GaInS3 (space group C2/m), (100) slab, d_slab = 8.0 Å
functional: r2SCAN+rVV10
CBM depth below vacuum: 5.13 eV

chalcopyrite As2CdGe, (110) slab, d_slab = 16.8 Å
functional: HSEsol
CBM depth below vacuum: 4.24 eV

Al2As2InSb (space group Imm2), (100) slab, d_slab = 10.5 Å
functional: r2SCAN+rVV10
CBM depth below vacuum: 4.29 eV

HfSnS4 (space group Imma), (110) surface, 7.8 Å film
functional: PBE
CBM depth below vacuum: 5.36 eV

InS3Sc (space group Cm), (010) slab, d_slab = 7.6 Å
functional: HSE06
CBM depth below vacuum: 4.52 eV

BN (space group P-6m2), isolated sheet, 1 layer thick
functional: rVV10
CBM depth below vacuum: 1.42 eV
lab value: BN (cubic, F-43m): electron affinity -0.3 eV

B3 AlP, (110) slab, d_slab = 5.8 Å
functional: HSE06@PBE
CBM depth below vacuum: 4.94 eV

AlAsInP (space group R3m), (11-20) slab, d_slab = 6.2 Å
functional: PBE
CBM depth below vacuum: 4.74 eV

AlGaN2 (space group Cm), (010) slab, d_slab = 4.8 Å
functional: HSE06@PBE
CBM depth below vacuum: 3.56 eV

Ge3Si2Sn (space group P3m1), (11-20) slab, H-terminated 4.0 Å slab
functional: PBEsol
CBM depth below vacuum: 3.00 eV

LiNbS3 (space group R3c), (11-20) slab, d_slab = 9.5 Å
functional: PBE
CBM depth below vacuum: 5.18 eV

AsB (space group P-6m2), isolated sheet, number of layers: 4
functional: rev-vdW-DF2
remark: doubtful
CBM depth below vacuum: 4.62 eV

Ge2N2O, thin (110)-oriented layer, ≈9-Å-thick layer
functional: PBE
CBM depth below vacuum: 5.12 eV

cuprite (Cu2O), (111) slab, d_slab = 9.7 Å
functional: HSE06
CBM depth below vacuum: 3.75 eV
lab value: Cu2O (cuprite, Pn-3m): electron affinity 3.3 eV (approximate)

HgSSeZn (space group P3m1), (11-20) slab, d_slab = 4.1 Å
functional: r2SCAN
CBM depth below vacuum: 3.78 eV

YSc3InN5 (space group I4mm), (110) surface, 9.2 Å film
functional: LDA
CBM depth below vacuum: 3.21 eV

Al2AsBi (space group P3m1), (11-20) slab, d_slab = 12.8 Å
functional: LAK
CBM depth below vacuum: 3.52 eV

PSi (space group C2/m), isolated sheet, 1 layer thick
functional: LDA
CBM depth below vacuum: 4.21 eV

Ge2SbScSe5 (space group P3m1), isolated sheet, 1 layer thick
functional: LDA
remark: doubtful
CBM depth below vacuum: 4.37 eV

β-InSe, isolated sheet, 1 layer thick
functional: r2SCAN+D3(BJ)
CBM depth below vacuum: 4.25 eV
lab value: InSe (layered, R3m): electron affinity 4.45 eV (few layers)

rhombohedral BiI3 (space group R-3), sheet, 2 layers
functional: PBEsol+D3(BJ)
CBM depth below vacuum: 4.02 eV

ilmenite-type ZnTiO3 (space group R-3), (0001) surface, 4.6 Å film
functional: PBEsol
CBM depth below vacuum: 3.21 eV

GeSb2SeTe3, isolated sheet
functional: LDA
remark: doubtful
CBM depth below vacuum: 4.31 eV

CdTe2Zn, thin (11-20)-oriented layer, parent-cubic {110} orientation, thickness of about 9 Å, with replacement of the outermost tellurium by sulfur
functional: PBEsol
CBM depth below vacuum: 4.05 eV

Ga2Al3P3As2 (space group Imm2), (100) surface, 7.9 Å film
functional: LDA
CBM depth below vacuum: 4.28 eV

Al2GaInN4 (space group Cm), (010) slab, d_slab = 8.1 Å
functional: PBE+D3(BJ)
CBM depth below vacuum: 3.98 eV

SrGaSiH (space group P3m1), (11-20) surface, 6.3 Å film
functional: PBE
CBM depth below vacuum: 3.79 eV

hexagonal GaN, (10-10) slab, d_slab = 11.0 Å
functional: LAK
CBM depth below vacuum: 3.77 eV
lab value: electron affinity 4.06 eV ((10-10) face, scanning tunnelling spectroscopy in vacuum)

ScAlSb2 (space group R3m), (11-20) surface, 4.5 Å film
functional: PBE
remark: doubtful: the cells may differ in a second way, such as a distortion that only some of them made, so their differences needn't come from the stated change
CBM depth below vacuum: 3.97 eV

CsI2Rb (space group R-3m), (11-20) slab, d_slab = 5.4 Å
functional: HSE06@PBE
CBM depth below vacuum: 1.51 eV

AlAs3GaIn (space group P3m1), (11-20) slab, d_slab = 8.2 Å
functional: r2SCAN
CBM depth below vacuum: 3.96 eV

Se2W, isolated sheet
functional: PBEsol
CBM depth below vacuum: 3.46 eV